Calculated properties

[GGA-PBE] anatase HfO2 [I41/amd], neutral Hf vacancy, 30-atom cell, O-rich: E_f = 7.03 eV
[r²SCAN] Sr8H8Br7Cl [C2/m], middle pair: shortest Cl···Cl pair distance d_min = 5.727 Å
[PET-OMAD-S+D3(BJ) (machine-learned potential)] PbCsBr2Cl [P4/mmm]: V/N = 37.3 Å^3/atom
[revPBE] (110)-oriented SrBaO2 surface [P4/mmm], 10.7 Å thin film: E_surf = 0.39 J/m2
[GGA-PBE] (10-10)-oriented Cd2MgSe3 surface [P6_3mc], 3.8 Å thin film: calculated band gap = 2.02 eV
[GGA-PBE] HfW5N6 [P-31m]: calculated band gap = 0.00 eV
[DFT-LDA] orthorhombic tin monoselenide [Pnma], atomically thin sheet, N = 4 layers: electron affinity (EA) = 3.92 eV [experiment: SnSe (orthorhombic (GeS-type, Pnma)): electron affinity = 4.03 eV ((100) face, photoemission plus optical absorption)]
[DFT-LDA] B4N3P [R-3m], atomically thin sheet, N = 5 layers: calculated band gap = 2.41 eV
[GGA-PBEsol] Ti4C3 [C2/m], +3% biaxial strain in the (10-10) plane: D(E) averaged from about 0.4 eV below to about 0.4 eV above E_F = 0.623 states/eV per atom
[PET-OMat-S (machine-learned potential)] (11-20)-oriented BiPt2Y2Sb surface [R3m], 7.1 Å thin film: E_surf = 1.03 J/m2
[PET-OMat-S (machine-learned potential)] Co2FeMnLa4Si4 [I-42m]: V/N = 20.3 Å^3/atom
[GGA-PBEsol] SnO2 (stannic oxide) [P3_121], (0001) surface plane, 10.4 Å thin film: calculated minimum direct energy gap = 1.766 eV [experiment: SnO2 (P42/mnm): band gap = 3.5 eV (n-type electrode)]
[LAK] Sn3Ge4Si5 [P3m1]: calculated energy of the lowest unoccupied state relative to the highest occupied state = 0.000 eV
[PBE+D4] coloradoite (mercuric telluride): V/N = 35.7 Å^3/atom [experiment: volume = 34.01 Å³/atom (diffraction)]
[GGA-PBEsol] Li4PCl [R-3m] (remark: doubtful): hole effective mass m_h* harmonically averaged over directions = 0.464 m₀
[GGA-PBE] BiSn2Sr4SbP4 [I4mm]: D(E) averaged from about 0.4 eV below to about 0.4 eV above E_F = 0.278 states/eV per atom, G_H = 21.97 GPa, isotropic Young's modulus in the Voigt–Reuss–Hill (VRH) scheme = 56.18 GPa, highest zone-center phonon frequency of the computed cell = 333.9 1/cm, ΔH_mix relative to Sr2SnBiP2 (P4mm) and Sr2SnSbP2 (P4mm) = 0.433 meV/atom
[AM05] SnSrS3 [Pnma], In atom occupying a Sn lattice site, dopant: In, 25%: calculated energy of the lowest unoccupied state relative to the highest occupied state = 0.000 eV
[r2SCAN+D3(BJ)] MoNbSe3Te [P3m1]: D(E) averaged from about 0.4 eV below to about 0.4 eV above E_F = 0.427 states/eV per atom
[WC] ZrTiO4 (zirconium titanate) [Pc], (010) surface plane, 9.9 Å thin film (remark: doubtful: it includes the strain energy of another functional's geometry): E_surf = 1.02 J/m2
[GGA-PBEsol] Al2NP [R-3m]: bulk modulus = 151 GPa
[GGA-PBEsol] VLi3S4 [P-43m]: hole effective mass m_h* harmonically averaged over directions = 1.836 m₀
[DFT-LDA] InGaP2 [P3m1], (11-20) surface, 8.0 Å film: calculated minimum direct energy gap = 1.754 eV [experiment: bulk Ga0.5In0.5P (alloy, F-43m): band gap = 1.92 eV (298 K, totally disordered alloy, near 1:1 Ga:In)]
[HSE] GaScMgO4 [R3m]: calculated widest DOS gap near the Fermi level E_F = 5.169 eV, calculated energy of the lowest unoccupied state relative to the highest occupied state = 5.169 eV
[PET-OMat-S (machine-learned potential)] kesterite-type CNTSe, Al atom occupying a Sn lattice site, site fraction 1/4: substitutional energy = -0.95 eV